Calculated properties

[DFT-PBEsol] monoclinic HfO2 (P21/c), -2.25% biaxial strain in the (001) plane, other dimensions held: elastic strain energy = 21.86 meV/atom, average in-plane stress (tensile positive) = -13.88 GPa
[DFT-PBEsol] CrCo2Ge (P4/mmm): E_form = -0.1 eV/atom
[rVV10] C2H4P4 (Cc), pressure: 3 GPa: harmonic average of the effective mass of holes over crystal directions = 1.762 m₀
[hybrid DFT (HSE06)] TaCoNi2 (P4/mmm): calculated energy band gap = 0.0 eV
[WC] ordered LiIn0.5Al0.5S0.5Se1.5 (P1): calculated lowest direct bandgap = 2.258 eV
[r2SCAN+D3(BJ)] C12H10P2Te2 (P1), pressure: 2 GPa: harmonic average of the effective mass of holes over crystal directions = 0.917 m₀
[AM05] zinc metasilicate (Ibam), +2% axial strain in the [001] direction: calculated energy band gap = 3.6 eV
[DFT-PBEsol] Sc4AgCu2Zn (R-3m): bulk modulus B = 93 GPa
[DFT (r2SCAN)] Ir5Pd (P4/mmm): mean atomic volume = 14 Å3/atom
[DFT (r2SCAN)] TiNi4Ag (F-43m), pressure: 10 GPa: R(589 nm) = 61.76 %, real refractive index (589 nm) = 2.851, imaginary part of the refractive index at 589 nm = 3.872, real refractive index (193 nm) = 1.002, imaginary part of the refractive index at 193 nm = 1.957
[r2SCAN+rVV10] Co3CuSn4 (P3m1): E_form = 0.3 eV/atom
[hybrid DFT (HSE06)] LaY4 (I4/m) (remark: without LO-TO splitting): ω_max(Γ) = 126 cm^-1
[DFT-PBEsol] Cu2HgAl2S5 (P1), Cm order with 37% unlike pairs: mean atomic volume = 20 Å3/atom
[hybrid DFT (HSE06)] MnAl2TiO6 (R3) (remark: not the ground state): largest atomic spin magnetic moment = 4.311 μ_B
[DFT-PBEsol] Rh5Co (P4/mmm), -1% axial strain in the [001] direction: average transverse strain = 0.330 %
[hybrid DFT (HSE06)] RhPdIn2 (P4/mmm), P4/mmm configuration, 67% heteroatomic pairs (remark: doubtful: it includes the strain energy of another functional's geometry): energy relative to the Fm-3m ordering = -21.01 meV/atom
[DFT (r2SCAN)] calcium scandium oxide (Fd-3m): effective mass of electrons = 0.88 m₀
[DFT-PBEsol] SrMg3PbN4 (P1), P1 configuration, 46% heteroatomic pairs (remark: doubtful: it relaxed to a cell whose proportions differ from the given one's by over 8%): effective mass of electrons = 0.10 m₀
[SevenNet-l3i5 (machine-learned potential)] Cd3Hg3TeS3Se2 (Cm): mean atomic volume = 29 Å3/atom
[vdW-DF] LaAuS2 (Pnnm) (remark: doubtful): harmonic average of the effective mass of holes over crystal directions = 0.829 m₀
[DFT-PBEsol] ordered Mg0.5Hg0.5Se (R3m) (remark: doubtful: the gap is so narrow that the bands may be inverted): effective mass of electrons = 0.03 m₀
[rev-vdW-DF2] SiSb2Te4 (R-3m), R-3m order with 40% unlike pairs: mean atomic volume = 30 Å3/atom
[DFT (LDA)] Ca2MnBr6 (R-3): magnetic moment per atom = 0.6 μ_B/atom
[DFT (LDA)] Ba2CuO3 (Immm), (001) biaxial strain, ε = +2.4%: D(E) averaged from about 0.2 eV below to about 0.2 eV above EF = 0.111 states/eV per atom, elastic strain energy = 8.892 meV/atom, average in-plane stress (tensile positive) = 3.767 GPa
[DFT (r2SCAN)] ordered Rb0.25K0.75I (Cmmm): mean atomic volume = 46 Å3/atom
[hybrid DFT (HSE06)] LiAlSiS4 (I-4): calculated energy band gap = 4.6 eV
[r2SCAN+rVV10] CAsF5N2OS2 (P21/c): mean atomic volume = 14 Å3/atom [experiment: volume = 14.87 Å³/atom (diffraction)]
[r2SCAN+D3(BJ)] copper(I) dicyanamide (Cmcm), +1% axial strain in the [001] direction: elastic strain energy = 0.169 meV/atom, uniaxial stress (tension positive) = 0.756 GPa
[DFT (r2SCAN)] AgCuZnGeTe4 (I-4): unit-cell edge length a = 6.129 Å, lattice parameter c = 12.29 Å, crystallographic density Dx = 5.901 g/cc, mean nearest-neighbour (NN) spacing = 2.606 Å, shortest center-to-vertex distance in the Cu coordination polyhedron = 2.556 Å, maximum first-shell bond length around copper = 2.556 Å
[DFT-PBEsol] Lu3Pb7 (Cmmm) (remark: doubtful): D(E) averaged from about 0.2 eV below to about 0.2 eV above EF = 0.461 states/eV per atom
[hybrid DFT (HSE06)] TaWCu2Rh2 (Imm2): D(E) averaged from about 0.2 eV below to about 0.2 eV above EF = 0.695 states/eV per atom
[vdW-DF-C09] carbon diselenide (Pa-3) (remark: doubtful: it includes the strain energy of another functional's geometry): E_form = 1.5 eV/atom